Relaxed structures from a DFT study of N on Sb's site in GaSb (F-43m); neutral

They can include metastable forms, forms that only their symmetry keeps from distorting, and reference structures, such as a clean host or a free molecule. Many lattices were held, and may come from another functional.

A supercell with the defect (32 Ga, 1 N and 31 Sb atoms), relaxed in r2SCAN:
64
Lattice="0 12.2716 0 -12.2716 0 0 0 0 12.2716" pbc="T T T"
Ga -6.15 0 -0.001
Ga -6.18 6.087 0.001
Ga -3.021 9.248 0.001
Ga -11.953 0.315 0.315
Ga -9.52 2.749 0.315
N -10.736 1.533 1.531
Sb -4.599 1.533 1.531
Sb -7.768 4.498 1.532
Sb -1.431 4.5 1.528
Sb -10.734 7.667 1.531
Sb -4.599 7.668 1.531
Sb -7.769 10.837 1.529
Sb -1.43 10.837 1.533
Ga -9.52 0.314 2.748
Ga -11.954 2.749 2.747
Ga -6.148 3.064 3.065
Ga -9.202 6.119 3.066
Ga -3.02 6.087 3.062
Ga -12.27 9.213 3.064
Ga -6.18 9.248 3.063
Ga -3.051 12.27 3.065
Sb -7.77 1.535 4.497
Sb -1.429 1.531 4.497
Sb -10.735 4.498 4.498
Sb -10.738 10.835 4.496
Sb -4.598 4.592 4.592
Sb -7.674 7.669 4.592
Sb -1.524 7.666 4.592
Sb -4.6 10.745 4.592
Ga -6.181 0.002 6.087
Ga -9.203 3.065 6.12
Ga -3.02 3.062 6.087
Ga -12.266 6.087 6.088
Ga -6.132 6.134 6.136
Ga -9.205 9.248 6.088
Ga -3.067 9.201 6.135
Ga -12.269 12.269 6.119
Sb -10.735 1.532 7.667
Sb -4.599 1.533 7.667
Sb -7.674 4.593 7.668
Sb -1.524 4.592 7.665
Sb -10.734 7.668 7.667
Sb -4.599 7.669 7.667
Sb -7.675 10.745 7.667
Sb -1.524 10.744 7.668
Ga -3.02 0.002 9.249
Ga -12.27 3.063 9.214
Ga -6.18 3.063 9.248
Ga -9.205 6.087 9.248
Ga -3.067 6.134 9.2
Ga -12.267 9.246 9.247
Ga -6.132 9.201 9.201
Ga -9.204 12.27 9.217
Sb -4.6 4.593 10.742
Sb -7.674 7.667 10.743
Sb -1.525 7.669 10.742
Sb -4.599 10.745 10.743
Sb -7.769 1.532 10.836
Sb -1.43 1.535 10.837
Sb -10.738 4.497 10.834
Sb -10.735 10.835 10.837
Ga -3.053 3.065 12.27
Ga -12.269 6.119 12.269
Ga -9.203 9.214 12.27

A supercell with the defect (108 Ga, 1 N and 107 Sb atoms), relaxed in r2SCAN:
216
Lattice="0 18.4074 0 -18.4074 0 0 0 0 18.4074" pbc="T T T"
Ga -6.131 0.007 0.007
Ga -9.207 3.06 0.007
Ga -12.347 6.061 0.006
Ga -6.128 6.131 0.003
Ga -15.346 9.2 0.007
Ga -9.222 9.185 0.005
Ga -3.06 9.197 0.002
Ga -18.398 12.278 0.008
Ga -12.277 12.278 0.004
Ga -6.115 12.29 0.005
Ga -9.209 15.345 0.004
Ga -2.995 15.413 0
Ga -18.084 0.326 0.323
Ga -15.664 2.743 0.322
N -16.875 1.534 1.531
Sb -10.755 1.534 1.534
Sb -4.583 1.532 1.532
Sb -13.922 4.485 1.54
Sb -1.42 4.486 1.529
Sb -7.669 4.598 1.534
Sb -10.781 7.628 1.53
Sb -4.557 7.627 1.538
Sb -16.872 7.651 1.532
Sb -13.809 10.738 1.535
Sb -7.67 10.737 1.535
Sb -1.529 10.737 1.533
Sb -16.873 13.825 1.534
Sb -10.781 13.848 1.538
Sb -4.56 13.846 1.529
Sb -7.67 16.876 1.535
Sb -13.922 16.99 1.527
Sb -1.423 16.986 1.533
Ga -15.666 0.326 2.74
Ga -18.084 2.741 2.739
Ga -9.208 0.009 3.058
Ga -12.289 3.073 3.073
Ga -6.129 3.058 3.057
Ga -15.335 6.117 3.073
Ga -9.21 6.13 3.062
Ga -2.992 6.061 3.062
Ga -18.396 9.198 3.058
Ga -12.277 9.198 3.066
Ga -6.115 9.184 3.061
Ga -15.348 12.278 3.059
Ga -9.223 12.291 3.061
Ga -3.061 12.278 3.063
Ga -6.129 15.344 3.064
Ga -12.348 15.416 3.061
Ga -0.008 15.359 3.07
Ga -3.048 18.402 3.072
Sb -13.92 1.537 4.485
Sb -1.423 1.533 4.489
Sb -16.872 4.484 4.483
Sb -16.876 16.984 4.484
Sb -7.669 1.533 4.598
Sb -10.741 4.599 4.6
Sb -4.588 4.588 4.588
Sb -13.807 7.661 4.6
Sb -7.667 7.661 4.595
Sb -1.52 7.655 4.588
Sb -16.871 10.736 4.598
Sb -10.74 10.737 4.598
Sb -4.595 10.734 4.595
Sb -13.816 13.818 4.59
Sb -7.67 13.808 4.598
Sb -1.532 13.809 4.6
Sb -10.753 16.886 4.588
Sb -4.597 16.874 4.6
Ga -12.346 0.006 6.061
Ga -6.128 0.004 6.13
Ga -15.333 3.074 6.113
Ga -9.208 3.063 6.129
Ga -2.994 3.065 6.062
Ga -18.402 6.059 6.058
Ga -12.269 6.134 6.135
Ga -6.126 6.126 6.128
Ga -15.34 9.197 6.13
Ga -9.199 9.202 6.132
Ga -3.058 9.195 6.128
Ga -18.402 12.277 6.128
Ga -12.276 12.279 6.129
Ga -6.133 12.269 6.131
Ga -9.211 15.348 6.127
Ga -3.066 15.34 6.134
Ga -15.343 15.414 6.059
Ga -0.004 18.402 6.112
Sb -16.872 1.533 7.649
Sb -10.779 1.53 7.628
Sb -4.56 1.538 7.629
Sb -16.878 7.626 7.624
Sb -16.868 13.846 7.627
Sb -13.807 4.598 7.663
Sb -7.668 4.592 7.664
Sb -1.519 4.588 7.656
Sb -10.737 7.668 7.67
Sb -4.596 7.663 7.665
Sb -13.809 10.737 7.667
Sb -7.668 10.736 7.669
Sb -1.525 10.735 7.664
Sb -10.74 13.808 7.668
Sb -4.6 13.805 7.67
Sb -13.819 16.886 7.655
Sb -7.671 16.88 7.665
Sb -1.53 16.875 7.663
Ga -15.348 0.009 9.197
Ga -9.222 0.007 9.184
Ga -3.06 0.003 9.195
Ga -18.396 3.058 9.197
Ga -12.277 3.064 9.196
Ga -6.116 3.062 9.185
Ga -15.343 6.13 9.193
Ga -9.201 6.13 9.204
Ga -3.058 6.127 9.195
Ga -18.399 9.183 9.183
Ga -12.273 9.202 9.206
Ga -6.131 9.2 9.201
Ga -15.343 12.291 9.184
Ga -9.203 12.273 9.202
Ga -3.061 12.271 9.204
Ga -18.401 15.345 9.196
Ga -12.279 15.348 9.195
Ga -6.135 15.344 9.204
Sb -13.809 1.533 10.738
Sb -7.669 1.532 10.738
Sb -1.529 1.533 10.737
Sb -16.873 4.597 10.737
Sb -10.743 4.593 10.739
Sb -4.596 4.593 10.736
Sb -13.812 7.661 10.739
Sb -7.668 7.666 10.737
Sb -1.526 7.663 10.736
Sb -16.873 10.736 10.738
Sb -10.738 10.737 10.738
Sb -4.599 10.736 10.737
Sb -13.812 13.811 10.738
Sb -7.669 13.807 10.738
Sb -1.525 13.81 10.739
Sb -16.873 16.876 10.738
Sb -10.744 16.881 10.736
Sb -4.595 16.88 10.739
Ga -18.397 0.009 12.276
Ga -12.277 0.004 12.278
Ga -6.116 0.006 12.29
Ga -15.347 3.06 12.275
Ga -9.221 3.062 12.289
Ga -3.061 3.063 12.276
Ga -18.401 6.13 12.277
Ga -12.278 6.128 12.279
Ga -6.135 6.131 12.27
Ga -15.344 9.184 12.289
Ga -9.202 9.202 12.272
Ga -3.061 9.204 12.269
Ga -18.398 12.291 12.291
Ga -12.275 12.27 12.271
Ga -6.133 12.272 12.271
Ga -15.343 15.345 12.279
Ga -9.203 15.344 12.269
Ga -3.059 15.347 12.279
Sb -16.873 1.534 13.823
Sb -10.779 1.538 13.847
Sb -4.56 1.53 13.847
Sb -13.819 4.589 13.82
Sb -7.671 4.594 13.811
Sb -1.532 4.599 13.809
Sb -16.869 7.627 13.848
Sb -10.74 7.667 13.808
Sb -4.601 7.669 13.805
Sb -13.813 10.736 13.812
Sb -7.669 10.737 13.807
Sb -1.526 10.738 13.81
Sb -10.737 13.805 13.806
Sb -4.599 13.807 13.807
Sb -13.808 16.875 13.812
Sb -7.669 16.88 13.81
Sb -1.521 16.886 13.82
Sb -16.878 13.849 13.85
Ga -9.209 0.004 15.344
Ga -6.129 3.064 15.344
Ga -9.212 6.128 15.346
Ga -3.067 6.135 15.337
Ga -18.403 9.197 15.345
Ga -12.278 9.195 15.346
Ga -6.136 9.204 15.343
Ga -15.343 12.279 15.345
Ga -9.203 12.27 15.343
Ga -3.06 12.278 15.344
Ga -12.27 15.341 15.339
Ga -6.129 15.345 15.344
Ga -2.996 0.004 15.412
Ga -12.345 3.063 15.412
Ga -0.008 3.072 15.355
Ga -15.347 6.061 15.414
Ga -18.403 15.415 15.415
Ga -15.334 18.402 15.357
Sb -7.67 1.533 16.877
Sb -10.752 4.589 16.887
Sb -4.598 4.6 16.874
Sb -13.819 7.654 16.886
Sb -7.671 7.663 16.88
Sb -1.532 7.662 16.874
Sb -16.873 10.738 16.877
Sb -10.744 10.736 16.881
Sb -4.596 10.737 16.88
Sb -13.807 13.81 16.875
Sb -7.669 13.809 16.881
Sb -1.523 13.817 16.884
Sb -10.742 16.875 16.876
Sb -4.591 16.884 16.883
Sb -13.92 1.528 16.987
Sb -1.422 1.536 16.985
Sb -16.883 4.485 16.987
Sb -16.87 16.989 16.989
Ga -3.049 3.074 18.399
Ga -0.005 6.118 18.401
Ga -15.333 15.359 18.399
Ga -12.288 18.403 18.401

A supercell with the defect (32 Ga, 1 N and 31 Sb atoms), relaxed in HSE06 with r2SCAN's correction to the forces for the k-mesh:
64
Lattice="0 12.2056 0 -12.2056 0 0 0 0 12.2056" pbc="T T T"
Ga -6.116 -0.001 -0.001
Ga -6.147 6.056 0.002
Ga -9.154 9.166 -0.001
Ga -3.005 9.198 0.002
Ga -11.897 0.305 0.306
Ga -9.462 2.738 0.306
N -10.68 1.521 1.519
Sb -4.575 1.525 1.523
Sb -7.726 4.476 1.523
Sb -1.423 4.475 1.52
Sb -10.677 7.627 1.523
Sb -4.574 7.627 1.522
Sb -7.726 10.776 1.523
Sb -1.425 10.777 1.526
Ga -9.464 0.306 2.738
Ga -11.894 2.737 2.737
Ga -6.115 3.049 3.049
Ga -9.152 6.087 3.049
Ga -3.004 6.054 3.045
Ga -12.203 9.164 3.049
Ga -6.145 9.196 3.046
Ga -3.037 12.204 3.048
Sb -7.728 1.525 4.474
Sb -1.421 1.521 4.473
Sb -10.676 4.474 4.474
Sb -10.68 10.777 4.476
Sb -4.573 4.569 4.568
Sb -7.632 7.628 4.569
Sb -1.518 7.625 4.569
Sb -4.576 10.686 4.569
Ga -6.147 0.003 6.055
Ga -9.153 3.049 6.088
Ga -3.002 3.045 6.054
Ga -12.2 6.054 6.055
Ga -6.098 6.103 6.102
Ga -9.156 9.198 6.056
Ga -3.051 9.152 6.102
Ga -12.203 12.204 6.089
Sb -10.677 1.525 7.627
Sb -4.574 1.525 7.624
Sb -7.632 4.571 7.627
Sb -1.517 4.569 7.625
Sb -10.677 7.626 7.625
Sb -4.574 7.628 7.626
Sb -7.633 10.685 7.625
Sb -1.517 10.685 7.628
Ga -3.006 0.002 9.197
Ga -12.203 3.049 9.166
Ga -6.144 3.047 9.196
Ga -9.155 6.056 9.198
Ga -3.051 6.103 9.15
Ga -12.2 9.196 9.196
Ga -6.099 9.151 9.151
Ga -9.153 12.204 9.166
Sb -4.576 4.571 10.684
Sb -7.633 7.627 10.685
Sb -1.517 7.629 10.684
Sb -4.574 10.685 10.685
Sb -7.724 1.525 10.775
Sb -1.426 1.525 10.776
Sb -10.678 4.477 10.776
Sb -10.677 10.776 10.776
Ga -3.037 3.049 12.203
Ga -12.202 6.087 12.203

A supercell with the defect (32 Ga, 1 N and 31 Sb atoms), relaxed in PBEsol with r2SCAN's correction to the forces for the k-mesh:
64
Lattice="0 12.2541 0 -12.2541 0 0 0 0 12.2541" pbc="T T T"
Ga -6.174 6.077 0.006
Ga -3.015 9.236 0.002
Ga -6.141 12.251 0
Ga -11.935 0.316 0.314
Ga -9.506 2.742 0.315
N -10.72 1.529 1.529
Sb -4.593 1.53 1.529
Sb -7.762 4.488 1.53
Sb -1.427 4.488 1.529
Sb -10.719 7.656 1.53
Sb -4.593 7.657 1.53
Sb -7.763 10.822 1.532
Sb -1.426 10.824 1.524
Ga -9.506 0.316 2.743
Ga -11.934 2.745 2.74
Ga -3.045 0 3.06
Ga -6.139 3.059 3.061
Ga -9.189 6.111 3.064
Ga -3.013 6.076 3.055
Ga -12.252 9.202 3.059
Ga -6.172 9.236 3.057
Sb -7.762 1.529 4.489
Sb -1.422 1.535 4.487
Sb -10.724 4.488 4.489
Sb -10.716 10.822 4.487
Sb -4.591 4.586 4.585
Sb -7.661 7.658 4.589
Sb -1.523 7.655 4.586
Sb -4.594 10.731 4.585
Ga -6.174 0.005 6.077
Ga -9.189 3.063 6.112
Ga -3.012 3.055 6.076
Ga -12.247 6.077 6.078
Ga -6.121 6.126 6.127
Ga -9.193 9.236 6.078
Ga -3.063 9.189 6.125
Ga -12.25 12.253 6.108
Sb -10.719 1.529 7.656
Sb -4.593 1.531 7.656
Sb -7.662 4.59 7.658
Sb -1.522 4.586 7.655
Sb -10.719 7.657 7.657
Sb -4.591 7.658 7.656
Sb -7.662 10.728 7.657
Sb -1.523 10.73 7.657
Ga -3.015 0.004 9.236
Ga -12.252 3.058 9.201
Ga -6.172 3.057 9.235
Ga -9.196 6.077 9.238
Ga -3.062 6.126 9.186
Ga -12.249 9.235 9.234
Ga -6.124 9.186 9.187
Ga -9.19 12.251 9.204
Sb -4.595 4.59 10.726
Sb -7.663 7.656 10.727
Sb -1.523 7.658 10.726
Sb -4.593 10.727 10.726
Sb -7.76 1.531 10.824
Sb -1.427 1.529 10.824
Sb -10.72 4.486 10.824
Sb -10.725 10.822 10.824
Ga -3.05 3.061 12.25
Ga -12.251 6.11 12.253
Ga -9.191 9.202 12.252
